{"compound": "monoclinic K3Na3Cu6As4", "space_group": "No. 8", "method": "DFT (PBEsol)", "lattice constant a [Å]": 13.80, "lattice constant b [Å]": 5.452, "lattice constant c [Å]": 9.435, "density [g/cm³]": 4.167, "mean distance to the nearest neighbour [Å]": 2.676, "β of the conventional cell [°]": 103.2}
{"compound": "TiAl3O6", "space_group": "R3", "system": "+0.75% biaxial strain in the (0001) plane", "method": "DFT (PBEsol)", "density of states within about 0.2 eV of the Fermi level [states/eV per atom]": 0.491, "spin polarisation near the Fermi level [%]": 100, "largest spin moment on one atom [μB]": 0.771, "energy relative to the unstrained cell [meV/atom]": 1.467, "mean in-plane stress, positive in tension [GPa]": 3.639}
{"compound": "fcc Al", "method": "DFT-LDA", "density of states within about 0.2 eV of the Fermi level [states/eV per atom]": 0.378, "mean Fermi velocity [10⁵ m/s]": 15.00}
{"compound": "perovskite YCrO3", "system": "AFM, alternating (110) planes", "method": "AM05", "magnetic moment [μB/atom]": 0.00}
{"compound": "trigonal HfSi3C4", "space_group": "No. 156", "method": "SevenNet-0 (machine-learned potential)", "remark": "doubtful: the cell is unstable against strain in DFT", "shear modulus (Hill average) [GPa]": 84.03, "Young's modulus (Hill average) [GPa]": 221.9, "elastic constant C11 [GPa]": 347.3, "elastic constant C12 [GPa]": 136.9, "elastic constant C13 [GPa]": 119.9, "elastic constant C33 [GPa]": 408.2}
{"compound": "ScSbSe2Te", "space_group": "P2/m", "method": "DFT-LDA", "formation energy [eV/atom]": -0.87}
{"compound": "orthorhombic HfTi3O8", "space_group": "No. 65", "system": "(100)-plane biaxial strain: +3%", "method": "r2SCAN meta-GGA", "remark": "doubtful", "electron effective mass [m_e]": 1.18}
{"compound": "ilmenite KSbO3", "method": "DFT (PBEsol)", "volume [Å³/atom]": 15.5, "measured": "volume = 15.11 Å³/atom (diffraction)"}
{"compound": "ZnTe", "space_group": "F-43m", "method": "rev-vdW-DF2", "formation energy [eV/atom]": -0.42, "measured": "formation enthalpy = -117.6 kJ/mol, or -0.6094 eV/atom"}
{"compound": "orthorhombic CoSb2", "system": "(010)-plane biaxial strain: -1%", "method": "MACE-MPA-0 (machine-learned potential)", "energy relative to the unstrained cell [meV/atom]": 2.369, "mean in-plane stress, positive in tension [GPa]": -1.850}
{"compound": "trigonal CdGe2I6", "space_group": "No. 164", "method": "rVV10", "volume [Å³/atom]": 36.6}
{"compound": "Sn8S3Se3Te2", "space_group": "Pm", "system": "-3% uniaxial strain along [100]", "method": "rev-vdW-DF2", "longest distance from Se to its first shell of neighbours [Å]": 2.854, "mean transverse strain [%]": 0.916}